DFT results

optB86b-vdW run on MgZn3Te4 (space group P-43m), +3% biaxial strain in the (110) plane finished: computed minimum direct band gap = 0.924 eV; vs experiment: unstrained MgZn3Te4 (alloy, F-43m): band gap 2.4 eV (UV-vis-NIR transmittance)
LAK run on Nb₆PtRh (space group Pm3̄, No. 200) finished: electronic DOS in a window of about ±0.4 eV centered on the Fermi energy = 0.976 states/eV per atom, ΔE_mix vs. Pm3̄n Nb₃Pt and Pm3̄n Nb₃Rh = -4.164 meV atom⁻¹
DFT-PBEsol run on CdPb₄STe₄ (space group R3̄m, No. 166), +1.6% isotropic strain within the (0001) plane finished: volume = 30.8 Å³/atom
DFT (r2SCAN) run on Pb2CGe (space group R3m) finished: volume = 25.1 Å³/atom
DFT-PBEsol run on FNdS (space group Cmme, No. 67) finished: highest spin moment of any atom = 2.879 μ_B
DFT (LDA) run on F₈InNi₂ (space group C2/m, No. 12) (remark: not the ground state) finished: electronic DOS in a window of about ±0.4 eV centered on the Fermi energy = 0.682 states/eV per atom, DOS spin polarization near EF = -15.24 %, highest spin moment of any atom = 1.103 μ_B
SCAN0 run on Li2TiO3 (space group Cmmm), on the lattice of Li2ZrO3 finished: computed minimum direct band gap = 4.790 eV
DFT-PBEsol run on ordered Mg₀.₂Cd₀.₄Hg₀.₄Se (space group Imm2, No. 44) finished: E_form = -0.55 eV atom⁻¹
DFT-PBEsol run on Ni₃TiZn₂ (space group P4/mmm, No. 123) (remark: without LO-TO splitting) finished: maximum zone-center phonon frequency (no LO-TO splitting) = 263 cm^-1
HSEsol run on F₅KZr (space group Immm, No. 71) finished: computed band gap = 8.23 eV
hybrid DFT (HSE06) run on Al₄CuNiRh₆ (space group I4/mmm, No. 139), -0.75% isotropic strain within the (100) plane finished: net magnetization = 0.15 μB/atom
PET-OMat-S (machine-learned potential) run on F₂Fe₂OPb₂S₂ (space group I4/mmm, No. 139), P = 2 GPa (remark: without LO-TO splitting) finished: maximum zone-center phonon frequency (no LO-TO splitting) = 539 cm^-1
DFT (r2SCAN) run on AsCsNa₂ (space group R3̄m, No. 166) finished: volume = 34.3 Å³/atom
hybrid DFT (HSE06) run on CsRbNa2Zr2O6 (space group Amm2) finished: E_form = -2.56 eV atom⁻¹
PET-MAD-S 1.6 (machine-learned potential) run on ScGe (space group Cmcm) finished: minimum optical phonon frequency ω_min at the Γ point (imaginary modes negative) = 107.2 cm^-1
hybrid DFT (HSE06) run on Ca₃GaN₃ (space group P4/mmm, No. 123) (remark: without LO-TO splitting) finished: maximum zone-center phonon frequency (no LO-TO splitting) = 849 cm^-1